According to HSEsol, FeIrN4 (space group P21212) has a computed energy gap of 0.0 eV.

According to DFT (PBEsol), La2ScAlO6 (space group I4/m) (constrained to the La2LuAlO6 lattice) has a median optical excitation energy of 7.819 eV.

According to DFT (PBEsol), AgBaOH (space group P4/nmm) has a ΔH_f of -1.2 eV/atom.

At the DFT (PBEsol) level, CaPtO3 (space group P6322) shows a mean atomic volume of 14 Å³ per atom. As measured, CaPtO3 (Cmcm) has a volume of 11.40 Å³/atom (diffraction).

According to HSE06 hybrid DFT, In2Te (space group Fmm2) has a computed energy gap of 0.0 eV.

At the WC level, PtAuPb2 (space group Pmma) shows a D(E) averaged from about 0.2 eV below to about 0.2 eV above E_F of 0.455 states/eV per atom.

At the DFT (PBEsol) level, ordered K2LiAl0.5Ga0.5P2 (space group I222) (P = 2 GPa) (remark: doubtful) shows a hole eff. mass (directional harmonic avg.) of 0.947 m0.

At the DFT (PBEsol) level, ordered TiMo0.5W0.5Ag3Al3 (space group Fmmm) (+1.2% axial strain in the [010] direction) shows a mean atomic volume of 16 Å³ per atom.

At the HSE06+D3 level, C9H3Cl2NO2S (space group C2/c) (P = 1.5 GPa) shows a largest C–ligand distance in the first coordination shell of 1.414 Å and a volumetric strain of -10.21 %.

At the HISS level, URhAl (space group P-62m) shows a computed energy gap of 0.0 eV. When URhAl (P-62m) is measured, the band gap is 0 eV (a metal, no gap).

According to r2SCAN meta-GGA, AgInTe2 (space group P3m1) has a wavenumber of the lowest-lying optical phonon at the Brillouin zone centre (negative if imaginary) of 23.87 cm^-1.

According to r²SCANh, ordered FrBr0.2Cl0.2I0.6 (space group P1) (P1-ordered, unlike-pair fraction 40%) (remark: doubtful: it includes the strain energy of another functional's geometry) has a relative energy taking the Cm atomic ordering with 37% unlike-species pairs as zero of -0.050 meV atom⁻¹.

According to DFT (PBEsol), orthorhombic lutetium nickelate has a D(E) averaged from about 0.4 eV below to about 0.4 eV above E_F of 0.309 states/eV per atom, a spin polarisation near the Fermi level of 2.57 % and a largest atomic spin magnetic moment of 0.629 μB. When it is measured, the ordered moment is 1.4 μB (for Ni, the larger of two Ni sites' moments, at 2 K, by neutron diffraction, on a powder).

At the HSEsol level, IrCoAl2 (space group P4/mmm) ((001) in-plane biaxial strain of +3%) shows a computed energy gap of 0.0 eV.

According to WC, Fe7Al (space group I4/mmm) (remark: doubtful: it includes the strain energy of another functional's geometry) has a ΔH_f of -0.1 eV/atom.

At the PET-MAD-S 1.6 (machine-learned potential) level, ordered Ba0.5Sr0.5Ga3Al0.5In0.5 (space group Imm2) (+2% biaxial (010) strain at constant perpendicular cell length) shows an E(ε) − E(0) of 6.641 meV atom⁻¹ and a mean biaxial stress (tension positive) of 2.202 GPa.

At the HSE06+D3 level, C2N4O4S3 (space group C2/c) (at 3 GPa) shows a computed minimum direct band gap of 2.521 eV and a hole eff. mass (directional harmonic avg.) of 2.075 m0.

At the r2SCAN meta-GGA level, CrPt4AuP (space group P4/mmm) (constrained to the CrPt4CoP lattice) shows a transverse elastic wave velocity in the polycrystal of 2.042 km s⁻¹ and an elastic Debye temperature θ_D of 280.8 K.

According to HSE06+BSE, tetragonal hafnium(IV) oxide (+4.5% shear deformation between [001] and [110]) has a binding energy of the first direct exciton of 0.413 eV and a refractive index at 589 nm including excitonic effects of 2.245. In experiments on unstrained HfO2 (phase not stated), the refractive index is 1.95 (infrared).

At the MACE-MPA-0 (machine-learned potential) level, V2MoAl (space group P42/mmc) (-0.5% axial strain in the [110] direction) shows a mean atomic volume of 14 Å³ per atom.

At the SCAN level, Ga4B3Sb7 (space group R3) shows a computed energy gap of 0.7 eV.

According to DFT (PBEsol), CoCu2Al4 (space group C2/m) ((001) in-plane biaxial strain of +2%) has a mean atomic volume of 13 Å³ per atom.

According to r2SCAN meta-GGA, Zr2WTi2C5 (space group R3m) (R3m-ordered, unlike-pair fraction 12%) has a density of 7.682 g/cm3, a nearest-neighbor distance averaged over all atoms of 2.218 Å, a lattice constant a of 3.173 Å and a c-axis length of 77.66 Å.

According to r²SCAN-L, ordered Zr0.2Ti0.8O2 (space group P-3m1) has a hole eff. mass (directional harmonic avg.) of 2.890 m0.